compound & symmetry & case & method & remark & result & expt. \\
\hline
IrGe2 & #58 & - & DFT-HSE06 & without LO-TO splitting & ω_max(Γ) 275 cm^-1 & - \\
inverse perovskite Ca3SnO & - & uniaxially strained by -4.5% along [111] & r2SCAN0 & - & computed VBM–CBM gap 1.17 eV & - \\
AgAlS2 & #33 & at a pressure of 6 GPa & HSE06+BSE & - & refractive index n at 589 nm with electron-hole interaction 2.567 & AgAlS2 (chalcopyrite, I-42d) at ambient pressure: refractive index = 2.3 \\
ordered Sn0.125Ge0.125Si0.75 & #146 & - & DFT-r2SCAN & - & DOS near EF (about ±0.2 eV) 0.100 states/eV per atom & - \\
BaSc3Al8 & #156 & - & DFT-r2SCAN & - & density 3.410 g/cm^3; mean nearest-neighbor separation 2.852 Å; a 5.498 Å; unit-cell parameter c 9.080 Å; average of the 16 shortest interatomic distances from the Sc site 3.248 Å & - \\
ordered Cd0.2Hg0.8Te & #119 & - & AM05 & doubtful: it includes the strain energy of another functional's geometry & formation enthalpy -0.22 eV per atom & - \\
Li3TaO4 & #12 & -2% isotropic strain within the (001) plane & DFT-PBEsol & - & computed VBM–CBM gap 2.42 eV & unstrained Li3TaO4 (alloy, Fm-3m): band gap = 4.65 eV \\
InAl4P4As & R3m & - & DFT-r2SCAN & - & mean atomic volume 22.0 A^3/atom & - \\
LuScB2O6 & #148 & uniaxially strained by -1% along [0001] & HSE06+BSE & doubtful & lowest direct exciton binding energy 0.971 eV; lowest bright exciton energy 5.634 eV; refractive index n at 589 nm with electron-hole interaction 1.917 & - \\
ordered In0.5Ga0.5Se & #31 & - & DFT (LDA) & - & reciprocal of the direction-averaged inverse hole effective mass 0.302 m_e & - \\
Na2TiCrTe4 & #10 & - & PBEsol+DMFT & - & computed VBM–CBM gap 0.00 eV & - \\
CsVS3 & C2221 & - & DFT-HSE06 & without LO-TO splitting & ω_max(Γ) 520 cm^-1 & - \\
B1 TiC & - & uniaxially strained by -0.75% along [001] & MEAM (force field) & without LO-TO splitting & ω_max(Γ) 708 cm^-1 & - \\
Ti2AgAl3 & #166 & - & DFT-r2SCAN & - & DOS near EF (about ±0.2 eV) 0.451 states/eV per atom; DOS spin polarization near EF -46.24 %; maximum site-projected spin moment 0.847 Bohr magnetons & - \\
La3YO6 & #8 & - & r2SCAN+rVV10 & - & energy relative to the composition-weighted average of Y2O3 and La2O3 in their C2/m forms 19.91 meV per atom & - \\
L12 Pt3Sn & #221 & - & optB88-vdW & - & DOS near EF (about ±0.4 eV) 0.352 states/eV per atom & - \\
WNbSiGe & #25 & - & DFT-HSE06 & doubtful: it includes the strain energy of another functional's geometry & formation enthalpy -0.11 eV per atom & - \\
Nb2VAu9 & #164 & - & DFT-r2SCAN & - & total magnetic moment per atom 0.73 μB per atom & - \\
Cu2MnSiSe4 & Fmm2 & - & DFT-PBEsol & - & mean atomic volume 21.0 A^3/atom & - \\
VAu4 & #139 & - & DFT-HSE06 & without LO-TO splitting & ω_max(Γ) 246 cm^-1 & - \\
DySc4 & I4/mmm & - & MACE-MPA-0 (machine-learned potential) & - & mean atomic volume 26.0 A^3/atom & - \\
GaGeO3 & #162 & uniaxially strained by -2.4% along [11-20] & DFT-PBEsol & without LO-TO splitting & ω_max(Γ) 777 cm^-1 & - \\
TaV5Pd4 & #65 & - & DFT-PBEsol & doubtful: it relaxed to a cell whose proportions differ from the given one's by over 8% & formation enthalpy -0.18 eV per atom & - \\
Sn2ZnO3 & #12 & - & BEEF-vdW & - & mean atomic volume 18.1 A^3/atom & - \\
BeHgGeTe4 & #82 & - & mBEEF & - & mean atomic volume 30.7 A^3/atom & - \\
AuPAs & #156 & - & DFT-r2SCAN & - & density 9.370 g/cm^3; mean nearest-neighbor separation 2.557 Å; a 3.598 Å; unit-cell parameter c 4.787 Å; average of the 6 shortest interatomic distances from the P site 2.569 Å & - \\
Sc2O2S & C2/c & - & DFT-PBEsol & - & formation enthalpy -3.07 eV per atom & Sc2O2S (hexagonal, P63/mmc): formation enthalpy = -1828 kJ/mol (298 K) \\
BaNi3 & #166 & - & AM05+U+SOC & - & DOS near EF (about ±0.2 eV) 0.930 states/eV per atom & - \\
RhGe2 & Fm-3m & on the lattice of RhSn2 & DFT-HSE06 & - & computed VBM–CBM gap 0.00 eV & - \\
Ba2Mn3As2O2 & #119 & - & DFT-HSE06 & - & mean atomic volume 20.2 A^3/atom & - \\
SrSc2ZrO6 & #164 & - & PET-OMat-S (machine-learned potential) & - & lowest zone-center optical phonon frequency (negative if imaginary) 68.36 cm^-1 & - \\
NiZn2Si & I-4m2 & on the lattice of NiCu2Si & DFT-r2SCAN & - & computed VBM–CBM gap 0.00 eV & - \\